When A15 Mo<sub>3</sub>Pt (at 10 GPa) is calculated with HSE12s (remark: doubtful: the cells may be in different spin or electronic states, so their differences needn't come from the stated change), the density of states within about 0.2 eV of the Fermi level is 0.647 states/eV per atom.
When RhCu<sub>6</sub>Pt in #187 is calculated with PBEsol (remark: without LO-TO splitting), the highest zone-center phonon is 257 cm-1.
When Ge<sub>5</sub>Si<sub>7</sub>C<sub>4</sub> in #6 (+1% uniaxial strain along [001]) is calculated with PBEsol, the volume is 15.5 Å³/atom.
When MoWAl10 in P312 is calculated with HSE06, the density of states within about 0.4 eV of the Fermi level is 0.148 states/eV per atom, the shear modulus (Hill average) is 108.9 GPa, the Young's modulus (Hill average) is 257.1 GPa, the elastic constant C11 is 262.0 GPa, the elastic constant C12 is 66.60 GPa and the elastic constant C13 is 62.29 GPa.
When B<sub>2</sub>PAs in #122 (+1.6% uniaxial strain along [001]) is calculated with r2SCAN+rVV10, the electron effective mass is 0.29 m_e.
We ran HSE06 on CaAgBi in #187 (remark: doubtful: it includes the strain energy of another functional's geometry) and found that its formation energy is -0.59 eV/atom.
When C4N5S3 in P-1 (+2% biaxial strain in the (100) plane) is calculated with HSE06+D3(BJ), the calculated band gap is 0.00 eV.
When MnV<sub>4</sub>Co<sub>2</sub>Pd in #139 is calculated with PBEsol, the lowest optical phonon at the zone centre (negative if imaginary) is -118.2 cm⁻¹.
We ran r²SCAN on Fe<sub>3</sub>Co<sub>3</sub>Pt<sub>2</sub>Ni<sub>2</sub> in #6 and found that its magnetic moment is 1.66 μB/atom.
When BiSbOTe<sub>2</sub> in #36 is calculated with r²SCAN, the formation energy is -0.42 eV/atom.
We ran HSE06 on CdSn4Se5 in I4/mmm and found that its volume is 26.8 Å³/atom.
We ran r2SCAN+SOC on AlZnAg₂Te₄ in Fmm2, No. 42 (remark: doubtful: it includes the strain energy of another functional's geometry) and found that its energy relative to the I-4 order is -0.513 meV/atom.
We ran r²SCAN on HfAl<sub>3</sub>C<sub>3</sub>Si in #160 and found that its formation energy is -0.12 eV/atom.
We ran HSE06+BSE on Ag<sub>3</sub>TlTiS<sub>4</sub> in #215 and found that its binding energy of the lowest direct exciton is 0.591 eV and its energy of the lowest bright exciton is 2.536 eV.
When Hf2MoCo6Al3 in P4/mmm (+1.2% biaxial strain in the (001) plane) is calculated with MACE-MPA-0 (machine-learned potential) (remark: doubtful: it relaxed to a cell whose proportions differ from the given one's by over 8%), the volume is 13.4 Å³/atom.
We ran PBEsol on NiAuAgIn<sub>2</sub> in #156 and found that its formation energy is -0.07 eV/atom.
When Mo2SSeTe2 in P3m1 is calculated with r2SCAN+rVV10, the formation energy is -0.56 eV/atom.
When Pd<sub>4</sub>Ag<sub>3</sub>Al in #139 is calculated with r2SCAN+SOC, the density of states within about 0.2 eV of the Fermi level is 0.223 states/eV per atom.
We ran PBEsol on PtNi in #59 and found that its calculated band gap is 0.00 eV. As measured, Pt0.5Ni0.5 (alloy, disordered fcc, Fm-3m) has a band gap of 0 eV (a metal, no gap).
When IrCo<sub>5</sub>Ni in #65 is calculated with MACE-MPA-0 (machine-learned potential), the volume is 11.5 Å³/atom.
We ran r2SCAN+D3(BJ) on VSn<sub>2</sub>Se<sub>6</sub> in #12 (remark: doubtful: the k-mesh, or the interpolation on it, may be too coarse) and found that its magnetic moment is 0.13 μB/atom.
When SiO2 in I41/amd (+1% uniaxial strain along [100], other dimensions held) is calculated with r²SCAN (remark: without LO-TO splitting), the highest zone-center phonon is 1252 cm-1. In experiments on unstrained SiO2 (rutile (stishovite), P42/mnm), the highest zone-centre phonon is 967 cm⁻¹ (Raman scattering).
When W<sub>3</sub>MoCu<sub>2</sub>Co<sub>10</sub> in #123 is calculated with PET-OMat-S (machine-learned potential), the lowest optical phonon at the zone centre (negative if imaginary) is 66.62 cm⁻¹.
When Ag<sub>3</sub>In<sub>5</sub> in #47 is calculated with r2SCAN+SOC, the volume is 21.9 Å³/atom.
We ran rev-vdW-DF2 on CdI2-type silicon disulfide and found that its median energy of the optical transitions is 6.131 eV and its energy relative to the I4/mcm structure is 32.76 meV/atom.
When Hg<sub>3</sub>Zn<sub>3</sub>Se<sub>4</sub>Te<sub>2</sub> in #156 is calculated with PET-OMAD-S (machine-learned potential) (remark: without LO-TO splitting), the highest zone-center phonon is 224 cm-1.
When Sr<sub>3</sub>Fe<sub>2</sub>PbO<sub>9</sub> in #164 is calculated with HSE06, the largest spin moment on one atom is 3.700 μB.
We ran PBEsol on Ti<sub>5</sub>WRe<sub>4</sub> in #123 (at 4 GPa) and found that its elastic constant C33 is 348.5 GPa, its elastic constant C44 is 69.84 GPa, its Poisson's ratio (Hill average) is 0.365, its longitudinal speed of sound in a polycrystal is 5.138 km/s, its transverse speed of sound in a polycrystal is 2.369 km/s and its elastic Debye temperature is 325.3 K.
When manganese disilicide (MnSi<sub>2</sub>) in #123 is calculated with PET-OMat-S (machine-learned potential), the bulk modulus is 168 GPa.
We ran r²SCAN on Y<sub>4</sub>PdAu<sub>2</sub>Zn in #166 (+1% uniaxial strain along [11-20]) and found that its density of states within about 0.2 eV of the Fermi level is 0.534 states/eV per atom, its energy relative to the unstrained cell is 0.628 meV/atom and its uniaxial stress, positive in tension is 0.895 GPa.
When As<sub>4</sub>SO<sub>7</sub> in #2 is calculated with rev-vdW-DF2, the calculated band gap is 2.41 eV.
When Zr<sub>3</sub>RuZn<sub>2</sub> in #139 (I4/mmm order with 67% unlike pairs) is calculated with r²SCAN, the density of states within about 0.4 eV of the Fermi level is 0.560 states/eV per atom and the energy relative to the P4/mmm order is 49.22 meV/atom.